DFT results

r²SCAN+rVV10 run on C12H20CoN2O12 (C2/m) finished: calculated electronic band gap = 1.1 eV
r2SCAN run on wurtzite BeO (P63mc), -1.2% uniaxial strain along [1-100] finished: volume = 7 A^3/atom [experiment: unstrained BeO (P63mc): volume = 6.90 Å³/atom (diffraction)]
DD-r²SCANH run on rhombohedral Li7O6Ta (R3), -0.5% isotropic strain within the (10-10) plane finished: calculated min. direct gap = 7.831 eV
DD-r²SCANH run on monoclinic K2NbO6Ta (Cm), +2% axial strain in the [001] direction finished: calculated min. direct gap = 4.800 eV